Calculations on BaSr2SnS4 [Cm, #8] with r²SCAN+rVV10 yield a volume of 29 Å³/atom.
Calculations on GaSBr [Pmn21, #31] with HSE06+D3 yield a volume of 25 Å³/atom.
Calculations on NaAlTe2 [I4/mcm, #140] with r²SCAN yield a volume of 29 Å³/atom.
With r²SCAN+rVV10, we obtain for AgCu2TaTe4 [P-42m, #111] a volume of 28 Å³/atom.
With r²SCAN+rVV10, we obtain for CaSn2S2 [P-3m1] a volume of 30 Å³/atom.
With r²SCAN+rVV10, we obtain for Sr3LuBi3 [P213] a volume of 34 Å³/atom.
With B3LYP, we obtain for MgGe3Se4 [R3, #146] a volume of 27 Å³/atom.
Calculations on In6Se2S5 [P-1, #2] with r²SCAN yield a volume of 23 Å³/atom.
As measured, V5Ge3 (P63/mcm) has a volume of 14.23 Å³/atom (diffraction). With r²SCAN, we obtain for V5Ge3 [P63/mcm, #193] a volume of 14 Å³/atom.
With r²SCAN, we obtain for CsLiS [P4/nmm, #129] a volume of 26 Å³/atom.
Calculations on LiMg4Pd4GeSb3 [Pmm2, #25] with r²SCAN+rVV10 yield a volume of 19 Å³/atom.
With r²SCAN, we obtain for GaAlB2O6 [P21/c, #14] a volume of 8 Å³/atom.
With r²SCAN, we obtain for Zn3WN4 [P-43m, #215] a volume of 12 Å³/atom.
With r²SCAN, we obtain for Tb2ScNi6Al9 [P6/mmm, #191] a volume of 15 Å³/atom.
Calculations on Ti2Co4BeSi [I41/amd, #141] with r²SCAN yield a volume of 11 Å³/atom.
Calculations on InV7O18 [C2] with r²SCAN+U yield a volume of 21 Å³/atom.